First-principles data

r2SCAN gives KPt2O6 (space group P-31m) a net magnetization of 0.33 μB/atom. When HBO2 (P21/c) is measured, the volume is 8.88 Å³/atom (diffraction). r²SCAN+rVV10 gives HBO2 (space group P1) a cell volume per atom of 7.8 Å^3/atom. r2SCAN gives MnPdC (space group R3m) a crystal density of 8.36 g/cm³, an energy relative to the most stable decomposition products of 618 meV per atom, an E_coh per atom of 4.73 eV per atom and an electronic density of states at the Fermi level N(E_F) of 0.35 per eV per atom. r2SCAN predicts that RbMgAs (space group P-6m2) has an energy relative to the most stable decomposition products of 153 meV per atom. r2SCAN predicts that YMn6GaGe5 (space group P-6m2) has a maximum atomic magnetic moment μ_max of 3.26 μB, a magnetization of 0.00 T, an absolute value of the spin polarization at E_F of 0.0 % and a lowest energy among non-FM spin configurations, referenced to FM of -35 meV per magnetic atom. r²SCAN with independent particles and HSE06's gap predicts that NaAg(NO2)2 (space group Fdd2) (gap: HSE06, wavelength: 589, thickness: 500) has an ε_∞ (IPA) of 2.95. r²SCAN+rVV10 gives CaNi2AlO6 (space group Ama2) (remark: the magnetic order is undecided) a maximum atomic magnetic moment μ_max of 0.80 μB, a magnetization of 0.00 T and a lowest energy among non-FM spin configurations, referenced to FM of -1 meV per magnetic atom. HSE06 predicts that CdSc2HfO6 (space group R3) has a calculated bandgap of 5.22 eV. r²SCAN+rVV10 predicts that CsZnP (space group P63/mmc) has a formation enthalpy of -0.55 eV per atom. HSE06+D3 predicts that HfSiTe (space group P4/nmm) has a net magnetization of 0.00 μB/atom. r2SCAN gives ScZrN2 (space group R-3m) a net magnetization of 0.00 μB/atom. PBE predicts that CeMgAg2 (space group Fm-3m) has a cell volume per atom of 23.0 Å^3/atom.